Computed values

According to HISS, W substituting for Si (site 1 of 2) in 4H-SiC (P63mc) (1 in 16) has a calculated largest spacing between adjacent energy levels near the Fermi level of 1.310 eV, a calculated HOMO-LUMO gap of 1.305 eV, a total spin magnetic moment of the cell of 2 Bohr magnetons and a maximum local spin moment of 0.983 Bohr magnetons. Measurements on undoped SiC (4H, P63mc) find a band gap of 3.2 eV (scanning tunnelling spectroscopy). According to DFT (r2SCAN), MnFeAl (P4/nmm) (remark: doubtful) has a heat of formation of -0.20 eV atom⁻¹. At the DFT (PBEsol) level, aluminum on the nickel site in MnNiSn (F-43m) (1 out of 8) shows an electron spin polarization in an energy window around EF of 21.67 %, a total spin magnetic moment of the cell of 27.34 Bohr magnetons and a maximum local spin moment of 3.404 Bohr magnetons. At the r²SCAN+SOC level, MgRhZn (I4mm) shows a D(E) averaged from about 0.4 eV below to about 0.4 eV above EF of 0.272 states/eV per atom. According to hybrid DFT (HSE06), the (110) surface of Sc5CoAg4 (P4/mmm) (4.6 Å film) has a calculated E_gap of 0.00 eV. According to mBEEF, A15 Mo3Sn has a D(E) averaged from about 0.4 eV below to about 0.4 eV above EF of 0.560 states/eV per atom. According to DFT (r2SCAN), the (100) surface of Cs2MoOCl5 (I4mm) (14.3 Å film) has an electron affinity (EA) of 4.53 eV. According to hybrid DFT (HSE06), HfTiN (P3m1) has a D(E) averaged from about 0.4 eV below to about 0.4 eV above EF of 0.527 states/eV per atom. According to r²SCAN+D3(BJ), the (311) surface of Po (Pm-3m) (6.0 Å thick) has an E_vac − EF of 4.67 eV. At the DFT (PBEsol) level, half-Heusler ErAuPb shows a D(E) averaged from about 0.4 eV below to about 0.4 eV above EF of 1.907 states/eV per atom, an electron spin polarization in an energy window around EF of -81.59 % and a maximum local spin moment of 2.548 Bohr magnetons. According to PET-OMat-S (machine-learned potential), CaFe3O4 (Pm-3m) (remark: doubtful: the cell and its end members may not have kept one structure) has a mixing enthalpy with respect to Fm-3m CaO and Fm-3m FeO of 52.72 meV per atom. According to hybrid DFT (HSE06), cubic BaZrO3 (Pm-3m) has a calculated largest spacing between adjacent energy levels near the Fermi level of 4.689 eV and a calculated HOMO-LUMO gap of 4.689 eV. In the lab, it shows a band gap of 5.0 eV (perovskite, powder, optical spectroscopy). According to r²SCAN+SOC, Sb substituting for Ta in L12 TaCo3 (Pm-3m) (1 in 8) has a D(E) averaged from about 0.4 eV below to about 0.4 eV above EF of 0.849 states/eV per atom. At the HSE03 level, the (110) surface of Nb2MnPd (P4/mmm) (4.1 Å thick) shows an E_vac − EF of 4.33 eV. According to hybrid DFT (HSE06), sulfur on the bromine site in a sheet of Sr2SeBr2 (1 out of 14) (remark: doubtful) has an ionization potential of 7.27 eV. According to r²SCAN+SOC, the (10-10) surface of Ba2In6Sn (P-3m1) (11.7 Å thick) has an E_vac − EF of 2.98 eV. At the v2-sregTM level, Ta3Nb2Mo (Cmmm) shows a calculated E_gap of 0.00 eV. At the DFT (PBEsol) level, the (100) surface of NbPd8 (I4/mmm) (12.4 Å thick) shows an E_vac − EF of 4.86 eV. According to hybrid DFT (HSE06), molybdenum on the arsenic site in famatinite-type Cu3AsSe4 (1 out of 4) has a D(E) averaged from about 0.4 eV below to about 0.4 eV above EF of 0.141 states/eV per atom. According to RPA@r²SCAN, NbMo2N3 (P6_322) has a mixing enthalpy with respect to P63/mmc MoN and P63/mmc NbN of -12.69 meV per atom. At the DFT (r2SCAN) level, a neutral I-on-Te antisite in Sr4GeTeI2 (P2/m) (32-atom cell) shows an average outward breathing displacement of the defect's nearest neighbours of 0.104 Å and a largest atomic shift in the host crystal of 0.119 Å. According to r²SCAN+rVV10, the (110) surface of TaRuCoZn (F-43m) (4.2 Å film) has an E_vac − EF of 4.79 eV. At the DFT (PBEsol) level, the (001) surface of TaRh2 (Cmcm) (3.9 Å thick) shows a calculated E_gap of 0.00 eV. According to hybrid DFT (HSE06), the (100) surface of InAlAsSb (Pmn2_1) (15.1 Å thick) has a calculated lowest direct band-gap energy E_dir of 1.623 eV.